| Compound | Symmetry | System | Functional | Remark | Result | experiment |
|---|---|---|---|---|---|---|
| Cs4HgP2 | R-3m, No. 166 | - | DFT-HSE06 | - | calculated smallest direct gap 1.645 eV | - |
| MgCd2WO6 | R3, No. 146 | at 10 GPa | DFT-PBEsol | - | calculated smallest direct gap 2.684 eV | - |
| YSi2NbO8 | I-4m2 | on the lattice of LaSi2NbO8 | DFT-HSE06 | - | calculated smallest direct gap 3.919 eV | - |
| tetradymite (Bi2Te2S) | - | +2.25% shear strain between [1-100] and [0001] | M06-HF | - | calculated smallest direct gap 5.207 eV | unstrained Bi2Te2S (R-3m): band gap = 0.22 eV (polycrystal, from the Seebeck coefficient against temperature) |
| Ga3Al2As5 | R3m | - | DD-r2SCANH | - | calculated smallest direct gap 1.782 eV | Al0.40Ga0.60As (alloy, F-43m): band gap = 1.92 eV (film, 296 K, band-edge photoluminescence peak energy, composition by AES) |
| KTaO3 | Cmmm, No. 65 | - | DSH | - | calculated smallest direct gap 5.394 eV | KTaO3 (Pm-3m): smallest direct gap = 4.15 eV (295 K, spectroscopic ellipsometry) |
| InAl5As6 | C222 | - | DD-RSH-CAM | - | calculated smallest direct gap 2.199 eV | - |
| scheelite-type LuVO4 | - | -1% biaxial strain in the (110) plane | DFT-PBEsol | - | calculated smallest direct gap 2.491 eV | unstrained LuVO4 (I41/amd): band gap = 3.8 eV (single crystal) |
| ordered AlAs0.2Sb0.8 | I-4, No. 82 | at 1 GPa | M06-HF | - | calculated smallest direct gap 5.997 eV | - |
| ordered Ga0.6In0.4P0.8Sb0.2 | Imm2, No. 44 | - | DFT-PBEsol | doubtful: the gap is so narrow that the bands may be crossed or inverted | calculated smallest direct gap 0.114 eV | - |
| Cs2KZrOH5 | I4mm, No. 107 | +1% uniaxial strain along [100] | DFT (LDA) | - | calculated smallest direct gap 2.119 eV | - |
| Cd4MgZnSe5Te | Cm, No. 8 | -2% biaxial strain in the (001) plane | DFT-HSE06 | - | calculated smallest direct gap 1.611 eV; energy relative to the unstrained cell 4.902 meV/atom; mean in-plane stress, positive in tension -1.392 GPa | - |
| K2P2SO5 | Imm2, No. 44 | - | DFT (LDA) | - | calculated smallest direct gap 3.879 eV | - |
| costibite CoSbS | - | - | HSE12s | doubtful | calculated smallest direct gap 1.327 eV | CoSbS (Pbca): band gap = 0.69 eV (undoped, from high-temperature resistivity, Arrhenius fit of resistivity) |
| Ge4O2SBr2 | C2/m | - | GW (G₀W₀@HSE06) | - | calculated smallest direct gap 2.117 eV | - |
| ordered Mg0.2Cd0.8S0.4Se0.6 | Imm2, No. 44 | -3% biaxial strain in the (001) plane | DFT-PBEsol | - | calculated smallest direct gap 0.873 eV | - |
| CsKAuP | P21/m, No. 11 | - | B3LYP | - | calculated smallest direct gap 1.799 eV | - |
| Li2ZnPbO4 | I-42m, No. 121 | - | TASK | - | calculated smallest direct gap 1.911 eV | - |
| SrMgTi2N4 | P4mm, No. 99 | - | DFT-HSE06 | - | calculated smallest direct gap 1.920 eV | - |
| MgPbSn2S3Se | Pm, No. 6 | - | DFT-HSE06 | - | calculated smallest direct gap 0.216 eV | - |
| SrAl2O4 | C2 | +1.5% biaxial strain in the (010) plane | DFT-HSE06 | - | calculated smallest direct gap 5.953 eV | unstrained SrAl2O4 (P21): optical gap = 6.5 eV (onset of fundamental absorption in VUV spectra) |
| InAu2AsS4 | P1, No. 1 | at 4 GPa | DFT-HSE06 | - | calculated smallest direct gap 1.420 eV | - |
| In2AlP2Sb | P3m1, No. 156 | on the lattice of In2AlP2As | B1WC | - | calculated smallest direct gap 1.375 eV | - |
| Sr6GeO8 | Fm-3m, No. 225 | - | WC | - | calculated smallest direct gap 1.921 eV | - |